Simulation summary

r²SCAN predicts that Ag1 Ni2 Sb1 (#166) (at a pressure of 4.5 GPa) has a volume of 14.5 Å³ per atom. rigid-ion Morse (force field) gives Ge1 O4 Zr1 (#115) a volume of 10.9 Å³ per atom. When Ge1 O4 Zr1 (I41/a) is measured, the volume is 10.41 Å³/atom (diffraction). GGA-PBEsol gives Ba1 Ca1 O8 W2 (#82) a volume of 14.8 Å³ per atom. GGA-PBEsol gives AlB2-type TiB2 (P6/mmm) a volume of 8.4 Å³ per atom. Experimentally, TiB2 (P6/mmm) has a volume of 8.55 Å³/atom (diffraction). GGA-PBEsol gives Al1 Li2 Pd1 (#216) a volume of 13.9 Å³ per atom. In the lab, Al1 Li2 Pd1 (F-43m) shows a volume of 13.72 Å³/atom (diffraction). SevenNet-0+D3(BJ) (machine-learned potential) gives β-quartz GeO2 (P6222) a volume of 16.5 Å³ per atom. In experiments on GeO2 (P42/mnm), the volume is 9.20 Å³/atom (diffraction). SevenNet-l3i5 (machine-learned potential) gives Au2 In1 (#194) a volume of 19.7 Å³ per atom. MACE-MPA-0 (machine-learned potential) gives Cr1 Cu1 S2 (#166) (uniaxial strain ε = -2% along [0001]) a volume of 18.6 Å³ per atom. Experimentally, unstrained Cr1 Cu1 S2 (R3m) has a volume of 16.20 Å³/atom (4 K, diffraction). GGA-PBE gives Ca1 N2 (#139) a volume of 13.0 Å³ per atom. MACE-MPA-0 (machine-learned potential) predicts that Ga1 In1 Se2 (#23) (uniaxial strain ε = +0.5% along [010]) has a volume of 26.8 Å³ per atom. GGA-PBE gives B2 RuAl (Pm-3m) (+1.6% uniaxial strain along [001]) a volume of 13.7 Å³ per atom. When unstrained RuAl (Pm-3m) is measured, the volume is 13.39 Å³/atom (diffraction). PET-OMat-S (machine-learned potential) predicts that Ag1 Au2 In1 Sn1 (#156) (+1.2% (10-10) biaxial strain) has a volume of 22.8 Å³ per atom. MACE-MPA-0 (machine-learned potential) predicts that Hf1 Se4 Ti1 (#65) has a volume of 25.0 Å³ per atom. CHGNet 0.3.0 (machine-learned potential) predicts that HfSiC2 (P63mc) (-3% uniaxial strain along [11-20]) has a volume of 12.6 Å³ per atom. GGA-PBE predicts that C2 Ge2 Pb1 Si3 (#156) has a volume of 16.6 Å³ per atom. r²SCAN predicts that C5 Ta4 Zr1 (#166) (uniaxial strain ε = +0.8% along [0001]) has a volume of 11.5 Å³ per atom. RPBE predicts that rock-salt TiN (Fm-3m) (+1% biaxial strain in the (001) plane) has a volume of 10.0 Å³ per atom. In experiments on unstrained TiN (Fm-3m), the volume is 9.49 Å³/atom (diffraction). AM05 predicts that O4 Ti1 Zr1 (#216) has a volume of 27.4 Å³ per atom. PET-MAD-S 1.6 (machine-learned potential) gives In4Ga2Sb3As3 (Cm) a volume of 29.6 Å³ per atom. revTPSS gives delta-HfN a volume of 11.5 Å³ per atom. As measured, it has a volume of 11.53 Å³/atom (diffraction). optB88-vdW predicts that Ni3 Sb2 Sn2 (#12) (-2% (100) biaxial strain) has a volume of 18.9 Å³ per atom. GGA-PBE gives Al1 In1 Sb2 (#160) a volume of 33.2 Å³ per atom. PBE+D3 predicts that Al2AsSb (P3m1) (+2% uniaxial strain along [1-100]) has a volume of 27.0 Å³ per atom. CHGNet 0.3.0 (machine-learned potential) predicts that H5 Ti4 (#111) (-1.5% (001) biaxial strain) has a volume of 9.0 Å³ per atom.